PBE predicts that a (100)-oriented surface of tetragonal scandium phosphate (ScPO4) (space group I-4) (14.3 Å thin film) has a mean distance to the nearest neighbour of 1.606 Å, a distance between the film's outermost nuclei of 13.86 Å and a shortest distance between two atoms of 1.476 Å. PBEsol predicts that the Bi_Si defect in B20 nickel monosilicide (space group P213) (x_Bi = 25%) has a lattice constant a of 4.814 Å, a mean distance from the doped site to its 7 nearest neighbours of 2.745 Å and a change in volume per atom of 20.50 %. HSE06 gives a thin film exposing the (010) face of YScInN3 (thickness: approx. 7 Å, indexing: ordered cell, substitution: Al for outermost Y) a computed band gap of 1.74 eV. PBEsol gives a (110) film of InN (about 8 Å thick, with Y for the outermost In) a work function of 2.89 eV. PBEsol predicts that the neutral Vac_B defect in orthorhombic LiBSTe (space group Pmm2) (32 atoms/cell) has a largest shift of a host atom of 0.276 Å. PBE gives the In_Zr defect in orthorhombic ordered Hf0.5Zr0.5O2 (space group Cmmm) (1 out of 4) (remark: doubtful: it includes the strain energy of another functional's geometry) a substitution energy of 7.54 eV. PBEsol gives the Sb_Se defect in a sheet of HfSSe (1 out of 12) a work function of 5.46 eV. In experiments on CuInSe2 (I-42d), the ionisation energy is 5.65 eV (single crystal, (011) face, photoelectron spectroscopy). PBE+D3 predicts that the (110) surface of chalcopyrite CuInSe2 (space group I-42d) (4.2 Å film) has an ionization potential of 5.24 eV. PBEsol predicts that the cubic potassium antimonide(110) surface (space group Fm-3m) (8.9 Å thin film) has a surface energy of 0.31 J/m². PBE predicts that tetragonal Fe2Pt8Co5Ni (space group I-42m) has a volume of 13.6 Å³ per atom. rev-vdW-DF2 gives AsP3 (space group R-3m) (remark: doubtful: differences from other cells or methods may come from unequal k-meshes, smearings or other settings) a shear modulus (Hill average) of 39.43 GPa, a Young's modulus (Hill average) of 94.67 GPa, an elastic constant C11 of 141.9 GPa, an elastic constant C12 of 48.02 GPa, an elastic constant C13 of 33.81 GPa and an elastic constant C33 of 44.79 GPa. PBE predicts that the rhombohedral ordered AlAs0.5Sb0.5(11-20) surface (space group R3m) (8.5 Å thin film) has a surface energy of 0.55 J/m². PBE gives PdNiSi2 (space group P21/m) an energy of formation of -0.50 eV per atom. PBE gives the Hg_Al defect (site 2 of 2) in D022 zirconium trialuminide (1 out of 27) a density of states within about 0.4 eV of the Fermi level of 0.397 states/eV per atom. PET-OMAD-S (machine-learned potential) gives triclinic ordered Sn0.1Ge0.1Si0.8 (space group P1) a longitudinal speed of sound in a polycrystal of 6.523 km/s, a transverse speed of sound in a polycrystal of 3.684 km/s and an elastic Debye temperature of 439.3 K. optB88-vdW gives the neutral Vac_Pt defect in trigonal HfPtSe4 (space group P-3m1) (24 atoms/cell) a density of states within about 0.4 eV of the Fermi level of 0.249 states/eV per atom.